First-principles data

LDA predicts that the (311) face of PdAl₂ in Fm3̄m (3.6 Å film) has a work function φ of 4.40 eV.
LDA gives a neutral Sb vacancy (site 2 of 3) in a sheet of Sb₃GaSe₄Te₂ (20-atom cell) (remark: doubtful) a work function φ of 5.29 eV.
As measured, MoSi2 (I4/mmm) has a work function of 4.73 eV. LDA gives the (001) face of tetragonal molybdenum disilicide (3.9 Å film) a work function φ of 4.66 eV.
r2SCAN predicts that the (112̄0) face of Ge₅C in P3m1 (5.7 Å film) has a work function φ of 4.76 eV.
PBEsol predicts that the (112̄0) face of CoCu in P6̄m2 (6.1 Å film) has a work function φ of 4.59 eV.
PBEsol gives the (112̄0) face of GaVC₂ in P3m1 (6.7 Å film) a work function φ of 4.17 eV.
PBE predicts that the (001) face of Pb₃S₂Se in Immm (6.3 Å film) has a work function φ of 4.18 eV.
Experimentally, TiTe2 (1T-CdI2 type, P-3m1) has a work function of 5.5 eV ((001) face, very-low-energy electron diffraction). r2SCAN gives a sheet of 1T-titanium ditelluride (2 layers) a work function φ of 4.96 eV.
PBE gives the (010) face of ordered Hf₀.₅Ti₀.₅Si₂ in Amm2 (5.4 Å film) a work function φ of 4.49 eV.
PBE+D3(BJ) gives a sheet of KYF2I2 in R3m (2 layers) (remark: doubtful) a work function φ of 6.40 eV.
PBE gives the (11-20) surface of CoPd in R-3m (8.0 Å film) a work function φ of 4.54 eV.
rVV10 gives the (001) face of rocksalt scandium monocarbide (4.6 Å film) a work function φ of 4.69 eV.
When WSi2 (I4/mmm) is measured, the work function is 4.7 eV (300 K). PBE gives the (101) face of tetragonal tungsten disilicide in I4/mmm (11.9 Å film) a work function φ of 5.16 eV.
WC gives the (001) face of ZnBi₂O₆ in P4₂/mnm (9.9 Å film) a work function φ of 6.68 eV.
r2SCAN+rVV10 gives the (001) face of rammelsbergite (nickel diarsenide) (8.9 Å film) a work function φ of 5.01 eV.
LDA gives the (100) surface of MoNi3 in Pmmn (8.3 Å film) a work function φ of 5.34 eV.
PBE predicts that the (100) surface of Ru2PSb in Pmn21 (6.3 Å film) has a work function φ of 4.76 eV.
PBE predicts that the (100) surface of LaIrGe3 in I4mm (11.2 Å film) has a work function φ of 3.96 eV.
Experiment gives the (001) surface of Fe (Im-3m) a work function of 4.67 eV ((001) face). PBE predicts that the (001) surface of bcc Fe in Im-3m (7.1 Å film) has a work function φ of 3.84 eV.
PW91 gives the (110) face of Ga₂Cu in Fm3̄m (10.2 Å film) a work function φ of 4.46 eV.
PBEsol gives the (110) face of ScTaMnCo in P4mm (8.6 Å film) (remark: doubtful) a work function φ of 4.24 eV.
PBE gives the (101̄0) face of CrPtTe₄ in P3̄m1 (13.7 Å film) a work function φ of 4.97 eV.
LDA predicts that the (112̄0) face of ordered In₀.₅Ga₀.₅P in R3̄m (3.8 Å film) has a work function φ of 5.08 eV.
PBE gives the (001) face of Ni₃Sn₄ in C2/m (5.1 Å film) a work function φ of 4.33 eV.